Ir8FeCo in Cmmm / PBEsol+DMFT / largest long-lived d-shell local moment in the paramagnetic state 2.039 μ_B / largest instantaneous d-shell magnetic moment 2.486 μ_B
ordered Y2Hf1.5Zr1.5O9 in Cm / r2SCAN meta-GGA / theoretical density 6.129 g/cm3 / nearest-neighbor distance averaged over all atoms 2.089 angstrom / unit-cell parameter a 16.76 angstrom / b-axis lattice constant 5.849 angstrom / c 9.948 angstrom / cell angle beta (conventional cell) 126.2 deg
Ag2MgTeSe4 in Imma, -0.5% biaxial strain in the (010) plane / r2SCAN meta-GGA / calculated band gap 0.00 eV
AlSc4AgSe8 in P-42m, +2.4% uniaxial strain along [100] / HSE06 hybrid DFT / calculated band gap 2.60 eV
molybdenum diselenide in P21/m, -2.4% biaxial strain in the (001) plane / rev-vdW-DF2 (remark: doubtful: the average over energy may be far from the value at the Fermi level itself, and can even change the other way) / near-Fermi-level density of states (DOS, window half-width ≈ 0.2 eV) 0.272 states/eV per atom
PdZr3Hf3Sb2 in P-62m, +3% biaxial strain in the (0001) plane / PET-OMAD-S (machine-learned potential) / strain energy per atom 19.77 meV/atom / average in-plane stress (tensile positive) 5.314 GPa
HgKRbTe in F-43m / optB88-vdW / calculated band gap 1.85 eV
cadmium indium selenide in P-42m, on the lattice of MgIn2Se4 / DFT (PBEsol) / nearest-neighbor distance averaged over all atoms 2.608 angstrom / mean Cd-site bond distance (CN = 4) 2.631 angstrom
Al2W3Ta2 in R-3m / SCAN+rVV10 / near-Fermi-level density of states (DOS, window half-width ≈ 0.2 eV) 0.595 states/eV per atom
barium hexafluorostannate in Fm-3m, -1.6% biaxial strain in the (111) plane / HSE06 hybrid DFT / calculated minimum direct band gap 8.155 eV / strain energy per atom 1.152 meV/atom / average in-plane stress (tensile positive) -0.403 GPa
PtAu15 in P-6m2 / DFT (PBEsol) (remark: without LO-TO splitting) / highest phonon wavenumber at q = 0 (without LO–TO splitting) 156 cm⁻¹
Bi3In4Sb in I4mm / r2SCAN meta-GGA (remark: doubtful: it relaxed to a cell whose proportions differ from the given one's by over 8%) / mean atomic volume 31.3 Å^3/atom
In2NiPd9 in P4/mmm / PBEsol+DMFT / largest long-lived d-shell local moment in the paramagnetic state 0.584 μ_B / largest instantaneous d-shell magnetic moment 1.030 μ_B / m*/m_band 1.328
Al2Mg2S3Te2 in P-3m1 / r²SCAN+D3(BJ) / mean atomic volume 23.8 Å^3/atom
PbSnZn2As4 in Ama2 / r2SCAN meta-GGA / calculated band gap 0.00 eV
TiAl2BaO6 in I-42m / LAK (remark: doubtful: it includes the strain energy of another functional's geometry) / E_form -2.97 eV/atom
Mg3Co2Mn in P4/mmm / r2SCAN meta-GGA / C13 46.60 GPa / C33 89.03 GPa / C44 58.21 GPa / largest on-site spin moment 4.281 μ_B / VRH Poisson's ratio 0.253
LiNaAl2Se4 in Amm2 / HSE06 hybrid DFT / mean atomic volume 24.9 Å^3/atom
Ga4Pd2Sc in R-3m, +1% uniaxial strain along [11-20] / r2SCAN meta-GGA / c 21.37 angstrom / theoretical density 7.621 g/cm3 / nearest-neighbor distance averaged over all atoms 2.585 angstrom / shortest Ga–neighbor distance in the first coordination shell 2.546 angstrom / longest center-to-vertex distance in the Ga coordination polyhedron 2.995 angstrom / average strain perpendicular to the loading direction -0.345 %
tetragonal perovskite potassium niobate, +1.8% shear strain between [110] and [001] / DFT-LDA (remark: doubtful: the cells may differ in a second way, such as a distortion that only some of them made, so their differences needn't come from the stated change) / average electron effective mass 0.40 m₀
rock salt nickel oxide / LDA (VWN) / spin polarisation of the electronic states near the Fermi level -14.07 %
CoPtGeSi in P4mm / DFT-LDA / near-Fermi-level density of states (DOS, window half-width ≈ 0.2 eV) 0.638 states/eV per atom / mean Fermi speed 3.010 10⁵ m/s
VZrS2Se2 in P-3m1, +2% biaxial strain in the (0001) plane / r²SCAN+rVV10 / calculated band gap 0.00 eV
Ta2PdSe6 in C2/m / r²SCAN+D3(BJ) / near-Fermi-level density of states (DOS, window half-width ≈ 0.2 eV) 0.476 states/eV per atom
kawazulite (Bi2Te2Se), +4.5% uniaxial strain along [11-20], other dimensions held / DFT-LDA (remark: doubtful: the gap is so narrow that the bands may be crossed or inverted) / calculated minimum direct band gap 0.068 eV [experiment: unstrained Bi2Te2Se (kawazulite, rhombohedral tetradymite-type, R-3m): band gap = 0.28 eV (295 K, infrared transmission)]
WTa2B6 in R-3m, -2% uniaxial strain along [11-20] / MS-PBEl / mean atomic volume 9.0 Å^3/atom
Ir2MgO6 in Cmmm / r2SCAN meta-GGA / mean atomic volume 10.7 Å^3/atom
BiZn2Cs2P in P-6m2 / DFT (PBEsol) / bulk modulus K 28 GPa
Y8AsPS4 in Amm2 / MACE-MPA-0 (machine-learned potential) / mean atomic volume 23.4 Å^3/atom
Mo2Sr2CP2 in C2/m / r2SCAN meta-GGA / E_form -0.70 eV/atom
Ag3Ni4Co in P4mm / EAM (force field) / mean atomic volume 13.7 Å^3/atom
C14H8N2 in P21, at 3 GPa / rVV10 (remark: doubtful: this method may have relaxed the cell to another structure than the given one) / mean atomic volume 8.9 Å^3/atom [experiment: C14H8N2 (P21) at ambient pressure: volume = 10.79 Å³/atom (173 K, diffraction)]